At the PBEsol level, LaIrPoO6 (P312, trigonal) shows a heat of formation of -1.63 eV per atom.

According to HSE12s+SOC, Zr2N (Pnnm, orthorhombic) has a calculated energy band gap of 0.00 eV.

According to r²SCAN, ScMoN3 (Ama2) has a heat of formation of -0.99 eV per atom.

At the PBEsol+D3 level, Ca2PF (Pmmn, orthorhombic) (+1% biaxial strain parallel to (001)) shows a lowest optical phonon frequency at Γ (imaginary shown as negative) of 95.96 1/cm.

According to rVV10, WZr2S3Se3 (P3m1, trigonal) has a mean density of states in a window of roughly ±0.2 eV centred on E_F of 0.257 states/eV per atom, a G_H of 26.04 GPa, a VRH Young's modulus of 64.16 GPa, an elastic constant C11 of 120.9 GPa, an elastic constant C12 of 26.61 GPa and an elastic constant C13 of 12.96 GPa.

At the r²SCAN level, Lu2Ni2Ga (Immm) (remark: without LO-TO splitting) shows a highest Γ-point phonon frequency of 226 1/cm.

Measurements on Cs2PoBr6 (Fm-3m) find a volume of 36.87 Å³/atom (diffraction). At the r²SCAN level, Cs2PoBr6 (Fm-3m) shows a V/N of 38.6 Å³ per atom.

According to PET-OMat-S+D3(BJ) (machine-learned potential), HfZrNiS4 (Cm, monoclinic) (+1% biaxial strain parallel to (001)) has an E(ε) − E(0) of 2.060 meV per atom and an average in-plane normal stress (+ tensile, − compressive) of 1.737 GPa.